We ran r²SCAN+D4 on Sr3VSe5 (#62) and found that its volume is 27.8 Å³/atom. We ran r²SCAN on Ga7Al9SiAs15 (R3m) and found that its volume is 22.8 Å³/atom. When CaP2O6 (#15) is calculated with r²SCAN+rVV10, the volume is 13.2 Å³/atom. In experiments on CaP2O6 (Cc), the volume is 13.07 Å³/atom (296 K, diffraction). We ran r²SCAN+rVV10 on CsSc6Sb2Te7 (P-31m) and found that its volume is 35.0 Å³/atom. We ran r²SCAN+rVV10 on Na2PdPtIn (P2/m) and found that its volume is 21.3 Å³/atom. We ran revTPSS on Ti2ZnN (#164) and found that its volume is 12.8 Å³/atom. We ran r²SCAN on InPO4 (P3121) and found that its volume is 13.9 Å³/atom. When InPO4 (Cmcm) is measured, the volume is 11.75 Å³/atom (diffraction). When Mg27Te16Se7S4 (#216) is calculated with r²SCAN+rVV10, the volume is 23.2 Å³/atom. We ran r²SCAN on Ce3CdAlS7 (#173) and found that its volume is 23.1 Å³/atom. When Cs2TlBiTe3 (#198) is calculated with r²SCAN+rVV10, the volume is 43.9 Å³/atom. When Ti3Tc23Si3 (#160) is calculated with r²SCAN, the volume is 14.3 Å³/atom. When Li3SbAs2O9 (#147) is calculated with r²SCAN+rVV10, the volume is 10.0 Å³/atom. We ran r²SCAN on ErCu4Au (#216) and found that its volume is 14.4 Å³/atom. We ran r²SCAN+rVV10 on BaPbTe2 (#166) and found that its volume is 38.6 Å³/atom. When CrO(PO4) (P4/n) is calculated with r²SCAN, the volume is 11.5 Å³/atom. When ordered Hg0.75Zn0.25Se (#121) is calculated with HSEsol, the volume is 26.7 Å³/atom.